Simulation summary

DFT (r2SCAN) run on D019 Co₃Cr (P6₃/mmc) finished: volume = 11.1 Å3/atom
r²SCAN+U run on Bi2VO5 (Ama2) finished: volume = 14.0 Å3/atom
DFT (r2SCAN) run on orthorhombic Ga₃Ti₁₂Sb (Pmmm) finished: volume = 16.7 Å3/atom
DFT (r2SCAN) run on CaP2O6 (C2/c) finished: volume = 13.5 Å3/atom; vs experiment: CaP2O6 (Cc): volume 12.78 Å³/atom (273 K, diffraction)
DFT (r2SCAN) run on Sc2Ti4Al3N3 (C2/c) finished: volume = 14.0 Å3/atom
DFT (r2SCAN) run on Rb3LiOsO4 (C2/c) finished: volume = 18.2 Å3/atom
DFT (r2SCAN) run on cubic RuNaFr₂F₆ (Fm3̄m) finished: volume = 17.6 Å3/atom
r²SCAN+rVV10 run on triclinic BiKCl₆ (P1) finished: volume = 28.9 Å3/atom
DFT (r2SCAN) run on AcPtSnO6 (P-31c) finished: volume = 14.8 Å3/atom
r²SCAN+rVV10 run on monoclinic SrRb₂GeBr₆ (P2₁/c) finished: volume = 34.8 Å3/atom
r²SCAN+rVV10 run on monoclinic GaZnCsAs₂ (C2/m) finished: volume = 27.7 Å3/atom
r²SCAN+U run on cubic NpAlF₆ (Fm3̄m) finished: volume = 17.6 Å3/atom
DFT (r2SCAN) run on orthorhombic Mg₃Li₂F₈ (Cmce) finished: volume = 11.0 Å3/atom
r²SCAN+U run on orthorhombic CoAgF₄ (Cmmm) finished: volume = 13.8 Å3/atom
DFT (r2SCAN) run on rhombohedral Ir₃MgSc₄ (R3̄m) finished: volume = 17.4 Å3/atom
DFT (r2SCAN) run on CeP2 (Cc) finished: volume = 22.2 Å3/atom